Simulation summary

Formula & Space group & Case & Theory & Result & experiment \\
\hline
tetragonal AuGaTe$_{2}$ & I$\bar{4}$2d & - & LDA & C$_{44}$ 25.17 GPa; Poisson's ratio (Voigt–Reuss–Hill average) 0.361; longitudinal acoustic velocity (polycrystalline average) 3.404 km/s; polycrystalline transverse sound velocity 1.587 km/s; θ$_{D}$^el 172.8 K & - \\
rhombohedral C$_{4}$Ta$_{2}$VW & R$\bar{3}$m & - & MACE-MPA-0 (machine-learned potential) & C$_{44}$ 204.8 GPa; Poisson's ratio (Voigt–Reuss–Hill average) 0.293; longitudinal acoustic velocity (polycrystalline average) 6.678 km/s; polycrystalline transverse sound velocity 3.610 km/s; θ$_{D}$^el 548.1 K & - \\
hexagonal MnMoNi$_{6}$ & P$\bar{6}$m2 & - & MACE-MPA-0 (machine-learned potential) & C$_{44}$ 72.19 GPa; Poisson's ratio (Voigt–Reuss–Hill average) 0.310; longitudinal acoustic velocity (polycrystalline average) 6.037 km/s; polycrystalline transverse sound velocity 3.170 km/s; θ$_{D}$^el 465.1 K & - \\
tetragonal AuCd$_{4}$ & I4/m & with the lattice vectors of AuAg$_{4}$ & SevenNet-l3i5 (machine-learned potential) & C$_{44}$ 13.35 GPa; Poisson's ratio (Voigt–Reuss–Hill average) 0.448; longitudinal acoustic velocity (polycrystalline average) 3.640 km/s; polycrystalline transverse sound velocity 1.117 km/s; θ$_{D}$^el 144.3 K & - \\
Cu3Au-type Ir$_{3}$Ta & - & - & r2SCAN & C$_{44}$ 273.7 GPa; Poisson's ratio (Voigt–Reuss–Hill average) 0.235; longitudinal acoustic velocity (polycrystalline average) 5.539 km/s; polycrystalline transverse sound velocity 3.260 km/s; θ$_{D}$^el 438.1 K & - \\
cubic GaZr$_{3}$ & Pm$\bar{3}$m & - & PBEsol & C$_{44}$ 76.60 GPa; Poisson's ratio (Voigt–Reuss–Hill average) 0.279; longitudinal acoustic velocity (polycrystalline average) 5.066 km/s; polycrystalline transverse sound velocity 2.805 km/s; θ$_{D}$^el 343.8 K & - \\
trigonal As$_{2}$CaPd$_{2}$Sm & P$\bar{3}$m1 & - & PET-OMat-S (machine-learned potential) & C$_{44}$ 26.59 GPa; Poisson's ratio (Voigt–Reuss–Hill average) 0.344; longitudinal acoustic velocity (polycrystalline average) 3.998 km/s; polycrystalline transverse sound velocity 1.948 km/s; θ$_{D}$^el 233.8 K & - \\
rhombohedral At$_{2}$ClLa & R3m & - & PET-MAD-S 1.6+D3(BJ) (machine-learned potential) & C$_{44}$ 6.57 GPa; Poisson's ratio (Voigt–Reuss–Hill average) 0.272 & - \\
tetragonal Mo$_{4}$V & I4/m & - & PET-OMat-S (machine-learned potential) & C$_{44}$ 81.83 GPa; Poisson's ratio (Voigt–Reuss–Hill average) 0.317; longitudinal acoustic velocity (polycrystalline average) 6.273 km/s; polycrystalline transverse sound velocity 3.245 km/s; θ$_{D}$^el 435.9 K & - \\
rhombohedral Ca$_{4}$Pb$_{2}$Zn & R$\bar{3}$m & - & PBEsol & C$_{44}$ 22.52 GPa; Poisson's ratio (Voigt–Reuss–Hill average) 0.214; longitudinal acoustic velocity (polycrystalline average) 3.606 km/s; polycrystalline transverse sound velocity 2.175 km/s; θ$_{D}$^el 229.4 K & - \\
tetragonal AsPt$_{5}$Sc & P4/mmm & - & MACE-MPA-0 (machine-learned potential) & C$_{44}$ 64.89 GPa; Poisson's ratio (Voigt–Reuss–Hill average) 0.348; longitudinal acoustic velocity (polycrystalline average) 4.205 km/s; polycrystalline transverse sound velocity 2.031 km/s; θ$_{D}$^el 266.9 K & - \\
tetragonal Ni$_{6}$PtW & P4/mmm & - & EAM (force field) & C$_{44}$ 124.1 GPa; Poisson's ratio (Voigt–Reuss–Hill average) 0.380; longitudinal acoustic velocity (polycrystalline average) 4.671 km/s; polycrystalline transverse sound velocity 2.056 km/s; θ$_{D}$^el 305.7 K & - \\
hexagonal Al$_{5}$Co & P$\bar{6}$2m & - & SevenNet-0 (machine-learned potential) & C$_{44}$ 27.86 GPa; Poisson's ratio (Voigt–Reuss–Hill average) 0.379; longitudinal acoustic velocity (polycrystalline average) 6.495 km/s; polycrystalline transverse sound velocity 2.870 km/s; θ$_{D}$^el 395.1 K & - \\
chalcopyrite As$_{2}$CdGe & I$\bar{4}$2d & - & PBEsol & C$_{44}$ 38.25 GPa; Poisson's ratio (Voigt–Reuss–Hill average) 0.296; longitudinal acoustic velocity (polycrystalline average) 4.217 km/s; polycrystalline transverse sound velocity 2.271 km/s; θ$_{D}$^el 258.2 K & C44 43.2 GPa (single crystal), Poisson's ratio 0.32, longitudinal speed of sound 3.78 km/s, Debye temperature 257 K (chalcopyrite, 4.2 K, from elastic constants) \\
rhombohedral ordered Zr$_{0.25}$Ti$_{0.75}$Te$_{2}$ & R$\bar{3}$m & - & rVV10 & C$_{44}$ 4.75 GPa; Poisson's ratio (Voigt–Reuss–Hill average) 0.323 & - \\
trigonal Ir$_{7}$Ni$_{2}$ & P$\bar{3}$1m & - & MACE-MPA-0 (machine-learned potential) & C$_{44}$ 149.0 GPa; Poisson's ratio (Voigt–Reuss–Hill average) 0.288; longitudinal acoustic velocity (polycrystalline average) 5.477 km/s; polycrystalline transverse sound velocity 2.986 km/s; θ$_{D}$^el 412.9 K & - \\
tetragonal CoNbScZn & P4mm & - & MACE-MPA-0 (machine-learned potential) & C$_{44}$ 40.02 GPa; Poisson's ratio (Voigt–Reuss–Hill average) 0.378; longitudinal acoustic velocity (polycrystalline average) 4.848 km/s; polycrystalline transverse sound velocity 2.147 km/s; θ$_{D}$^el 286.7 K & - \\
Y2Co5As2 & P4/mmm & - & PET-OMat-S (machine-learned potential) & C$_{44}$ 65.27 GPa; Poisson's ratio (Voigt–Reuss–Hill average) 0.282; longitudinal acoustic velocity (polycrystalline average) 5.163 km/s; polycrystalline transverse sound velocity 2.845 km/s; θ$_{D}$^el 380.5 K & - \\
Sr2Co3Sb4 & P-4m2 & - & PET-OMat-S (machine-learned potential) & C$_{44}$ 34.43 GPa; Poisson's ratio (Voigt–Reuss–Hill average) 0.262; longitudinal acoustic velocity (polycrystalline average) 4.018 km/s; polycrystalline transverse sound velocity 2.282 km/s; θ$_{D}$^el 264.3 K & - \\
rhombohedral OSiY & R$\bar{3}$m & - & SevenNet-0 (machine-learned potential) & C$_{44}$ 29.12 GPa; Poisson's ratio (Voigt–Reuss–Hill average) 0.351; longitudinal acoustic velocity (polycrystalline average) 5.641 km/s; polycrystalline transverse sound velocity 2.704 km/s; θ$_{D}$^el 353.0 K & - \\
wurtzite InSb & P63mc & - & r2SCAN & C$_{44}$ 17.79 GPa; Poisson's ratio (Voigt–Reuss–Hill average) 0.282; Vickers hardness (empirical model) 3.316 GPa; longitudinal acoustic velocity (polycrystalline average) 3.601 km/s; polycrystalline transverse sound velocity 1.984 km/s; θ$_{D}$^el 200.9 K & InSb (F-43m): Poisson's ratio 0.298 (isotropic average of measured elastic constants), Knoop hardness 2.16 GPa, longitudinal speed of sound 3.4 km/s, transverse speed of sound 1.91 km/s (293 K), Debye temperature 200 K (calorimetric, limit at 0 K) \\
tetragonal CoNb$_{8}$ & I4/mmm & - & MACE-MPA-0 (machine-learned potential) & C$_{44}$ 24.80 GPa; Poisson's ratio (Voigt–Reuss–Hill average) 0.405; longitudinal acoustic velocity (polycrystalline average) 5.289 km/s; polycrystalline transverse sound velocity 2.111 km/s; θ$_{D}$^el 275.4 K & - \\
hexagonal Ga$_{6}$YZn$_{2}$ & P6/mmm & - & PET-OMat-S (machine-learned potential) & C$_{44}$ 6.54 GPa; Poisson's ratio (Voigt–Reuss–Hill average) 0.412; longitudinal acoustic velocity (polycrystalline average) 3.264 km/s; polycrystalline transverse sound velocity 1.265 km/s; θ$_{D}$^el 160.0 K & - \\
hexagonal SiTiZr & P$\bar{6}$2m & - & SevenNet-l3i5 (machine-learned potential) & C$_{44}$ 66.42 GPa; Poisson's ratio (Voigt–Reuss–Hill average) 0.342; longitudinal acoustic velocity (polycrystalline average) 6.078 km/s; polycrystalline transverse sound velocity 2.977 km/s; θ$_{D}$^el 382.0 K & - \\